DFT results

Formula; Symmetry; System; lab value; Method; Result
W2MoS5Se; Cm; ultrathin sheet, N = 2 layers; -; HSE06@PBE; computed minimum vertical band gap 2.196 eV
MnP-type PtSi(001) surface; -; film 14.8 angstroms in thickness; PtSi (Pnma): work function 4.97 eV; LDA; electron work function 4.95 eV
ordered GaAs0.75P0.25; P-43m; Sb atom occupying a P lattice site, 1 of 4 replaced; GaAs0.75P0.25 (alloy, F-43m): band gap 1.72 eV (film, photoluminescence); PBE0@PBE; "computed largest spacing between adjacent energy levels near the Fermi level 2.071 eV; computed energy separation between the highest filled and lowest empty states 2.071 eV"
ordered Sb2S1.5Se1.5; P2/m; ultrathin sheet, 1-layer; -; PBE+D3(BJ); valence band maximum below the vacuum level 5.50 eV
ordered Cd0.5Zn0.5Te(11-20) surface; P3m1; film 4.4 angstroms in thickness; -; PET-MAD-S 1.6 (machine-learned potential); surface energy γ 0.23 J/m^2
Ga2Se2S; P1; -; -; HSEsol; "computed largest spacing between adjacent energy levels near the Fermi level 1.926 eV; computed energy separation between the highest filled and lowest empty states 1.926 eV"
C40 CrSi2; -; neutral Cr-on-Si antisite defect, supercell of 27 atoms; -; PBEsol; "total spin magnetic moment of the cell 2.031 Bohr magnetons; largest on-site spin moment 1.859 Bohr magnetons"
Cd2Hg2SeTe3; R3m; In substituting for Hg (next to 4 Te), 1 in 8; -; PBE; substitution energy E_sub -0.23 eV